compound & space group & case & measured & method & result \\
\hline
rhombohedral Cu4SbCo3O8 & R-3m & - & - & PBE+U & largest spin moment on one atom 2.660 μB \\
CrMoN2 & P3m1 & - & - & LDA & density of states within about 0.4 eV of the Fermi level 0.535 states/eV per atom \\
orthorhombic TaVN2 & Pmm2 & - & - & PBE & volume 9.9 Å³ per atom \\
TaNbSb2 & Imm2 & - & - & MACE-MPA-0 (machine-learned potential) & volume 21.5 Å³ per atom \\
HfMoN2 & P-3m1 & - & - & SevenNet-l3i5 (machine-learned potential) & formation energy -0.89 eV per atom \\
CoPt & Pm-3m & at 4 GPa & CoPt (L1_0, P4/mmm) at ambient pressure: saturation moment per atom 0.95 μB (sample only partially ordered, neutron diffraction) & WC & net magnetic moment 1.10 μB per atom \\
trigonal ordered Ge0.2Si0.8C & P3m1 & - & - & PBE+D3 & mean electron effective mass 0.34 electron masses \\
3R-tantalum diselenide & - & - & TaSe2 (P63/mmc): plasma energy 0.746 eV (along c, from the spectral weight below 2,000 cm⁻¹, by infrared reflectivity, on a single crystal) & LDA & density of states within about 0.2 eV of the Fermi level 0.782 states/eV per atom; mean Fermi velocity 2.835 10⁵ m/s; Drude plasma energy (mean over directions) 2.990 eV; Drude plasma energy (in the basal plane) 3.457 eV; Drude plasma energy (along c) 1.712 eV; resistivity times mean free path, ρλ (mean over directions) 16.64 10⁻¹⁶ Ω m² \\